First-principles data

Within r²SCAN, LiAg₂Cl₃ (space group No. 69) is found to have an a of 5.459 Å, a b of 5.463 Å, a cell parameter along the c axis of 16.28 Å, a volumetric mass density of 4.501 g/cm3 and an avg. NN distance rNN of 2.668 Å.
ordered CdSe₀.₅Te₀.₅ (space group No. 156) was studied in HSE06, where its a equals 4.492 Å, its cell parameter along the c axis equals 7.350 Å, its volumetric mass density equals 5.577 g/cm3, its avg. NN distance rNN equals 2.708 Å, its smallest first-neighbour distance of tellurium equals 2.800 Å and its longest Te–X distance (X = first-shell neighbor) equals 2.845 Å.
Experiment gives Pu2O3 (P-3m1) a = 3.841, c = 5.958 Å (β, hexagonal) and a density of 11.47 g/cm³ (β, hexagonal). Within PBEsol, Pu2O3 (space group P-3m1) is found to have an a of 3.723 Å, a cell parameter along the c axis of 5.834 Å, a volumetric mass density of 12.71 g/cm3 and an avg. NN distance rNN of 2.318 Å.
Ag5Al6 (space group Immm) (at 1.5 GPa) was studied in PBEsol, where its a equals 4.227 Å, its b equals 6.870 Å, its cell parameter along the c axis equals 12.52 Å, its volumetric mass density equals 6.404 g/cm3, its avg. NN distance rNN equals 2.672 Å and its smallest first-neighbour distance of aluminum equals 2.640 Å.
Within r²SCAN, Ta₆Nb₆PdPt₃ (space group No. 146) is found to have an a of 7.308 Å, a cell parameter along the c axis of 17.93 Å, a volumetric mass density of 14.02 g/cm3 and an avg. NN distance rNN of 2.651 Å.
Within PBE, Nb2CrPt9 (space group P63/mmc) is found to have an a of 5.623 Å and a cell parameter along the c axis of 13.81 Å.
La₈Sb₃As₂S₃ (space group No. 12) (+1% uniaxial strain along [001]) was studied in r²SCAN, where its a equals 15.30 Å, its b equals 8.788 Å, its cell parameter along the c axis equals 8.907 Å, its volumetric mass density equals 5.857 g/cm3, its avg. NN distance rNN equals 3.095 Å and its smallest first-neighbour distance of lanthanum equals 3.055 Å.
Experiment gives C22H16N2 (P21/c) a = 9.059, b = 7.515, c = 12.102 Å (single crystal, 120 K, single-crystal X-ray diffraction, on the paper's own axes). Within HSE06+D3, C₂₂H₁₆N₂ (space group No. 14) (at 1 GPa) is found to have an a of 8.966 Å, a cell parameter along the c axis of 11.60 Å, a volumetric mass density of 1.361 g/cm3, an avg. NN distance rNN of 1.148 Å, a smallest first-neighbour distance of nitrogen of 1.322 Å and a longest N–X distance (X = first-shell neighbor) of 1.339 Å.
Experimentally, MoPt (Pmma) has a = 4.475, b = 2.729, c = 4.914 Å (on the paper's own axes). Experimentally, unstrained MoPt (phase not stated) has a density of 15.7 g/cm³ (approximate). B19 MoPt (+0.5% uniaxial strain along [100]) was studied in r²SCAN, where its a equals 4.498 Å, its b equals 2.727 Å, its cell parameter along the c axis equals 4.947 Å, its volumetric mass density equals 15.93 g/cm3, its avg. NN distance rNN equals 2.727 Å and its smallest first-neighbour distance of platinum equals 2.727 Å.
Within PBEsol, K₂PdF₃Br (space group No. 38) is found to have an a of 3.652 Å, a b of 9.885 Å, a cell parameter along the c axis of 7.736 Å, a volumetric mass density of 3.824 g/cm3 and an avg. NN distance rNN of 2.238 Å.
Within HSE06, Li₂InNiF₈ (space group No. 65) is found to have an a of 6.515 Å, a b of 6.609 Å, a cell parameter along the c axis of 6.279 Å, a volumetric mass density of 4.169 g/cm3, an avg. NN distance rNN of 1.923 Å and a smallest first-neighbour distance of nickel of 1.773 Å.
Within r²SCAN, Ge5Si5C4 (space group R3m) is found to have an a of 3.449 Å, a cell parameter along the c axis of 62.34 Å, a volumetric mass density of 4.279 g/cm3, an avg. NN distance rNN of 2.039 Å, a smallest first-neighbour distance of germanium of 1.982 Å and a longest Ge–X distance (X = first-shell neighbor) of 2.366 Å.
Experimentally, unstrained NpMo6Se8 (rhombohedral, R-3) has a = 9.45, c = 11.91 Å (hexagonal axes). Within PBEsol, Chevrel-phase NpMo₆Se₈ (+1.5% biaxial strain in the (0001) plane) is found to have an a of 9.389 Å, a cell parameter along the c axis of 11.75 Å, a volumetric mass density of 8.021 g/cm3, an avg. NN distance rNN of 2.544 Å, a smallest first-neighbour distance of selenium of 2.503 Å and a longest Se–X distance (X = first-shell neighbor) of 3.044 Å.
Ni₇Sn (space group No. 225) (at 3 GPa) was studied in PBEsol, where its a equals 7.123 Å, its volumetric mass density equals 9.733 g/cm3, its avg. NN distance rNN equals 2.518 Å, its smallest first-neighbour distance of tin equals 2.518 Å, its longest Sn–X distance (X = first-shell neighbor) equals 2.518 Å and its volume strain εV equals -1.421 %.
ZnGa₂S₂TeSe (space group No. 1) was studied in HSE06, where its a equals 5.578 Å, its b equals 5.601 Å, its cell parameter along the c axis equals 6.591 Å, its volumetric mass density equals 4.620 g/cm3 and its avg. NN distance rNN equals 2.370 Å.
Ti₆SiC₂ (space group No. 174) was studied in r²SCAN, where its a equals 6.479 Å, its cell parameter along the c axis equals 3.184 Å, its volumetric mass density equals 4.867 g/cm3 and its avg. NN distance rNN equals 2.347 Å.